First-principles data

BiSnCu in R-3m, under an applied pressure of 1.5 GPa by HISS (remark: doubtful) => density of states within about 0.2 eV of the Fermi energy 0.254 states/eV per atom
Ti4TaC5 in I4/m, at 15 GPa by TM => density of states within about 0.2 eV of the Fermi energy 0.207 states/eV per atom
Ca3YNP2 in Immm, -1.5% uniaxial strain along [001] by r2SCAN => effective mass of electrons 0.29 m_e
Co4La2GeSb3 in P-4m2 by PBEsol => C13 96.13 GPa, C33 185.1 GPa, C44 52.21 GPa, maximum spin magnetic moment on a single atom 0.745 μB, Poisson's ratio (Voigt–Reuss–Hill average) 0.318, v_L (polycrystal) 4.722 km s⁻¹
SnBr2I2 in C2/c, at 1 GPa by r2SCAN+D3(BJ) => unit cell dimension a 13.04 Å, unit-cell edge length b 5.771 Å, cell length c 11.09 Å, crystal density 4.726 g/cm3, mean nearest-neighbour (NN) spacing 2.548 Å, minimum first-shell coordination distance d_min of Sn 2.473 Å; vs measured: SnBr2I2 (phase not stated) at ambient pressure: density = 3.631 g/cm³ (288 K)
Ni4PdPtFe2 in P4/mmm by HSE06 (remark: doubtful: it includes the strain energy of another functional's geometry) => formation energy per atom -0.32 eV atom⁻¹
α-nitrogen dioxide by LDA => volume per atom 11.2 Å3/atom; vs measured: volume = 12.94 Å³/atom (100 K, diffraction)
Ag2CoSiTe4 in I-4 by PBEsol (remark: not the ground state) => formation energy per atom 0.04 eV atom⁻¹
Nb2MoReS8 in P3m1 by r2SCAN+rVV10 => density of states within about 0.4 eV of the Fermi energy 0.358 states/eV per atom, spin polarization around the Fermi energy -11.71 %, maximum spin magnetic moment on a single atom 0.518 μB
InTi3N in Pm-3m, -2.4% uniaxial deformation along [001] by MS-PBEl => energy difference ΔE with respect to the unstrained lattice -1.989 meV atom⁻¹, uniaxial stress (tension positive) -0.135 GPa
PdB2SiO6 in R-3 by r2SCAN => crystal density 4.761 g/cm3, mean nearest-neighbour (NN) spacing 1.505 Å, unit cell dimension a 4.578 Å, cell length c 14.53 Å, avg. NN distance at the Pd site (6 neighbors) 2.261 Å
Ni4CoFe3 in C2/m, using the Fe3CoPd4 cell parameters by PBEsol => maximum spin magnetic moment on a single atom 2.888 μB
Zn6HgS7 in R3m by PBEsol => volume per atom 20.0 Å3/atom
K2MgCl2Br2 in I4/mmm by HSE06 (remark: doubtful: it includes the strain energy of another functional's geometry) => formation energy per atom -1.95 eV atom⁻¹
NbHfCa2Se6 in P4/mmm by r2SCAN => power reflection coefficient at 589 nm 45.48 %, index of refraction n for 589 nm light 2.731, optical constant k at λ = 589 nm 2.473, index of refraction n for 193 nm light 1.853, optical constant k at λ = 193 nm 1.284
InBi (indium bismuthide) in P4/mmm, under an applied pressure of 2 GPa by TASK => density of states within about 0.2 eV of the Fermi energy 0.486 states/eV per atom
Ru2CoSb in Fm-3m, +2% equibiaxial strain in (111) by PBEsol => unit cell dimension a 6.151 Å, crystal density 10.94 g/cm3, mean nearest-neighbour (NN) spacing 2.594 Å, minimum first-shell coordination distance d_min of Ru 2.588 Å, longest Ru bond length in the first coordination shell 2.688 Å, (111) out-of-plane strain -1.536 %
Al2HgPo4 in I-4, (001)-plane biaxial strain: +3%, cell clamped out of plane by HSE06 => mean nearest-neighbour (NN) spacing 2.788 Å, minimum first-shell coordination distance d_min of Hg 2.983 Å, longest Hg bond length in the first coordination shell 2.983 Å
anti-La2O3-type magnesium nitride by PBEsol => volume per atom 11.5 Å3/atom
TaPb2BiO6 in I4/m by r2SCAN => formation energy per atom -1.85 eV atom⁻¹
MnCdNi2 in I4/mmm by PBEsol+DMFT => largest local d moment surviving at long times in the paramagnet 3.545 μB, max. instantaneous d moment 3.681 μB
PbSrCu2Lu2S6 in Amm2 by HSE06 => formation energy per atom -1.55 eV atom⁻¹
PbC2O4 in C2/c by r2SCAN+rVV10 (remark: doubtful) => orientationally averaged effective hole mass (harmonic average) 1.712 m_e
Al4Ni2CoIr in I4mm by LDA => volume per atom 11.9 Å3/atom